DFT results

When In3Ga2Al3N8 (Pm) is calculated with AM05, the computed band gap is 1.09 eV.

When CNNbTi (P4/mmm, tetragonal) is calculated with MACE-MPA-0 (machine-learned potential), the formation energy is -1.12 eV/atom.

We ran PBEsol on Bi$_2$Cu$_2$InPd$_2$Sn (P3m1, trigonal) and found that its volume is 20.2 Å³/atom.

We ran PBEsol on HfO$_4$V (Cmmm, orthorhombic) (-0.8% strain applied along the [100] axis) and found that its longest distance from O to its first shell of neighbours is 2.078 Å and its mean transverse strain is 0.174 %.

We ran SevenNet-l3i5 (machine-learned potential) on NaCl-type CuO and found that its formation energy is -0.42 eV/atom. In experiments on CuO (C2/c), the formation enthalpy is -157 kJ/mol (298 K).

When Sn (Pm-3m) is calculated with optB86b-vdW (remark: doubtful), the density of states within about 0.4 eV of the Fermi level is 0.570 states/eV per atom.

When Na$_2$SeSiZn$_2$ (P4mm, tetragonal) (+3% (001) biaxial strain) is calculated with PET-OMAD-S (machine-learned potential), the energy relative to the unstrained cell is 7.902 meV/atom and the mean in-plane stress, positive in tension is 2.013 GPa.

When an atomically thin sheet of Al$_4$SSe$_2$Te is calculated with PBE0@PBE (remark: doubtful), the electron affinity is 3.24 eV.

When AuCu3-type LaPb$_3$ (+1% (001) biaxial strain) is calculated with PBEsol (remark: doubtful), the mean Fermi velocity is 5.205 10⁵ m/s.

We ran SevenNet-l3i5 (machine-learned potential) on Nb$_2$O$_8$TaV (P2/m, monoclinic) and found that its volume is 12.2 Å³/atom.

We ran revPBE+D3(BJ) on InGa2AlO6 (R3) and found that its electron effective mass is 0.25 m_e.

We ran GFN1-xTB (tight binding) on Ge$_7$Sn (P3m1, trigonal) (-1.5% (0001) biaxial strain) and found that its volume is 24.8 Å³/atom.

When Al$_2$Ge$_2$Y (P$\bar{3}$m1, trigonal) is calculated with revTPSS, the density of states within about 0.2 eV of the Fermi level is 0.305 states/eV per atom.

We ran PBE on BrCl$_2$CsPb perovskite (P4/mmm, tetragonal) (-3% strain applied along the [100] axis) and found that its computed smallest direct gap is 1.609 eV. Experimentally, unstrained BrCl2CsPb (alloy, Pnma) has a band gap of 2.88 eV.

We ran PBE+D3(BJ) on MoSeTe (P$\bar{6}$m2, hexagonal) (+1.5% (0001) biaxial strain) and found that its volume is 22.2 Å³/atom.

We ran LDA on Ga4AsN3 (P-43m) and found that its lowest optical phonon at the zone centre (negative if imaginary) is 130.7 cm⁻¹.